## Sn3GeSi2N8 (Pm), +2% uniaxial strain along [001], other dimensions held
DFT (PBE) results
average nearest-neighbor distance ⟨dNN⟩: 1.863 Å
shortest bond length from Ge to its first coordination sphere: 1.844 Å
longest Ge–neighbour distance in the first coordination sphere: 1.881 Å

## MgSc2Al (Fm-3m)
r2SCAN meta-GGA results
DOS within ~0.2 eV of EF: 0.612 states/eV per atom
average electron speed at the Fermi level: 3.579 10⁵ m/s

## hexagonal WZrSi (P-62m, hexagonal)
r2SCAN meta-GGA results
crystallographic density Dx: 10.01 g cm⁻³
average nearest-neighbor distance ⟨dNN⟩: 2.635 Å
a-axis length: 7.043 Å
c-axis length: 3.512 Å
⟨d⟩ from the W site to its 12 NNs: 2.892 Å

## monoclinic In2Au3Pd2Ge3 (P2/m, monoclinic), on the lattice of Pd2Au3In2Sn3
DFT (PBEsol) results
average nearest-neighbor distance ⟨dNN⟩: 2.667 Å
Ge-site bond distance averaged over the first neighbor shell: 2.970 Å

## TlTaO3 (Pbcm)
DFT (PBEsol) results
E_f: -2.08 eV atom⁻¹

## hexagonal AlAg (P-6m2, hexagonal), +2.4% uniaxial strain along [0001]
SCAN results
remark: doubtful
DOS within ~0.2 eV of EF: 0.252 states/eV per atom

## GeSiO4 (Cmmm), at 3 GPa
DFT (PBEsol) results
hole conductivity effective mass (directional harmonic mean): 1.253 m₀

## clausthalite (lead selenide), +0.8% uniaxial strain along [110]
DFT (PBEsol) results
strain energy: 0.309 meV per atom
tension-positive uniaxial stress: 0.458 GPa

## trigonal Al2NP (P3m1, trigonal), +0.5% biaxial strain in the (0001) plane
DFT (PBEsol) results
a-axis length: 3.474 Å
c-axis length: 5.760 Å
crystallographic density Dx: 2.729 g cm⁻³
average nearest-neighbor distance ⟨dNN⟩: 2.028 Å
shortest bond length from N to its first coordination sphere: 1.898 Å
longest N–neighbour distance in the first coordination sphere: 2.060 Å

## wolframite-type scandium tantalate, +3% uniaxial strain along [001], other dimensions held
DFT (PBE) results
remark: doubtful
CBM effective mass: 1.70 m₀

## NiAg (P4/mmm)
RPBE results
remark: doubtful
DOS within ~0.2 eV of EF: 1.265 states/eV per atom
spin polarization ratio near the Fermi energy: -63.15 %

## defect chalcopyrite cadmium gallium selenide, -1.5% biaxial strain in the (001) plane, other dimensions held
revTPSS results
CBM effective mass: 0.15 m₀
measured: unstrained CdGa2Se4 (I-4): electron mass = 0.14 m_e (single crystal, 13 K, analysis of measured exciton spectra)

## LiBi (P4/mmm), +1.6% uniaxial strain along [100]
DFT (PBEsol) results
remark: doubtful: the k-mesh, or the interpolation on it, may be too coarse
c-axis length: 4.160 Å
crystallographic density Dx: 7.783 g cm⁻³
average nearest-neighbor distance ⟨dNN⟩: 3.141 Å
shortest bond length from Li to its first coordination sphere: 3.141 Å
measured: unstrained LiBi (tetragonal, P4/mmm): a = 3.368, c = 4.256 Å, density = 7.43 g/cm³ (X-ray)

## B1 scandium nitride
r2SCAN+SOC results
theoretical energy gap: 0.32 eV
measured: band gap = 1.2 eV (rock salt, ARPES)

## orthorhombic ScSbSeTe2 (Imm2, orthorhombic)
MACE-MPA-0 (machine-learned potential) results
lowest ω_opt(Γ) (< 0 if imaginary): -69.31 cm^-1

## monoclinic Ni3CoSi8 (C2/m, monoclinic), -1% uniaxial strain along [010]
DFT-LDA results
volume: 12.5 Å³/atom